DFT results

Rb2AgAsF6 [Fm-3m], lattice parameters set to Rb2NaAsF6 values; r2SCAN+D3(BJ)-ATM (remark: without LO-TO splitting); highest optical phonon frequency at Γ: 527 1/cm
Li2InO2F [P-3m1]; LAK; volume per atom: 10 A^3/atom
In3As2 [R-3m]; DFT (PBEsol); E_f: -0.1 eV/atom
Zn3Al [C2/m]; HISS; calculated electronic band gap: 0.0 eV
SnGe3 [R3m], under biaxial strain of -0.5% in the (0001) plane; DFT (r2SCAN); volume per atom: 26 A^3/atom
ZrPdNiGe [F-43m]; SevenNet-0 (machine-learned potential); volume per atom: 16 A^3/atom
rock-salt magnesium sulphide [Fm-3m]; hybrid DFT (HSE06); calculated electronic band gap: 3.8 eV
Y3NiLi2Al3 [P-62m], lattice parameters set to Y3NiZn2Al3 values; HSEsol; calculated electronic band gap: 0.0 eV
CaMgS2 [P4/mmm]; DFT-LDA; calculated electronic band gap: 2.0 eV
YRu2Ga2C [P4/mmm]; hybrid DFT (HSE06) (remark: without LO-TO splitting); highest optical phonon frequency at Γ: 494 1/cm
SrCr2C2 [I4/mmm]; WC; calculated electronic band gap: 0.0 eV
SrCaO4 [C2]; hybrid DFT (HSE06); volume per atom: 14 A^3/atom
calcium metavanadate (CaV2O6) [C2/m]; DFT (PBEsol); bulk modulus: 28 GPa; vs observed: bulk modulus = 49.1 GPa (powder, high-pressure synchrotron X-ray diffraction)
Ag4Al [Immm], 10 GPa; hybrid DFT (HSE06); calculated electronic band gap: 0.0 eV
Sr3AsIBr2 [P4/mmm]; DFT-LDA; conduction-band effective mass: 0.28 mₑ
TiRhAs [F-43m]; evGW@r2SCAN; calculated electronic band gap: 1.4 eV
KAuCl2 [P6_3/mmc]; AM05; calculated electronic band gap: 3.7 eV
Co6In2CN [Fm-3m]; HSE12s; calculated electronic band gap: 0.0 eV
Cd3ZnTe4 [P-4m2]; DD-RSH-CAM; calculated electronic band gap: 1.9 eV
Hf5Co [P4/mmm]; AM05; E_f: -0.1 eV/atom
Cu2SiS2Se [Imm2]; PET-OMAD-S (machine-learned potential); volume per atom: 18 A^3/atom
Pt3Ag [I4/mmm]; HISS; calculated electronic band gap: 0.0 eV
MgAg3 [Pmmm]; DFT (r2SCAN); calculated electronic band gap: 0.0 eV
WC-type niobium mononitride, uniaxially strained by -2% along [11-20]; PET-OMat-S (machine-learned potential) (remark: without LO-TO splitting); highest optical phonon frequency at Γ: 541 1/cm